First-principles data

Crystal; Symmetry; Case; Method; Remark; Atomic volume [Å^3/atom]; lab value
In3NAs2; P3m1; at a pressure of 2 GPa; PBEsol; -; 22.9; -
cobalt indium germanide Co2InGe; Fm-3m; -; PET-OMat-S (machine-learned potential); -; 14.0; -
β-tin; -; uniaxial [001] strain of +2.4%; PET-OMat-S (machine-learned potential); -; 29.0; unstrained Sn (I41/amd): volume 27.05 Å³/atom (diffraction)
manganese cobalt silicide Mn5Co6Si; Immm; under biaxial strain of +4.5% in the (001) plane; PBEsol; -; 11.6; -
Ba-Pt-Ni compound Ba2PtNi3; R-3m; uniaxial [0001] strain of -1%; PET-OMat-S (machine-learned potential); -; 19.4; -
Ti-Cu-Al compound Ti3Cu2Al; P4/mmm; -; PET-OMat-S (machine-learned potential); -; 15.0; -
iron thallium selenide Fe2TlSe2; I4/mmm; -; PET-OMat-S (machine-learned potential); -; 20.9; -
Cr-Ru-Co compound CrRu3Co2; Amm2; -; PBEsol; -; 11.9; -
VZr3CN3; P4/mmm; -; MACE-MPA-0 (machine-learned potential); not the ground state; 11.6; -
europium palladium germanide EuPdGe3; I4mm; -; MACE-MPA-0 (machine-learned potential); -; 20.8; -
Y4AsC2Se; P2/m; -; r2SCAN+SOC; -; 20.2; -
Ga2SiO5; Pnma; at 9 GPa; PBEsol; -; 10.7; -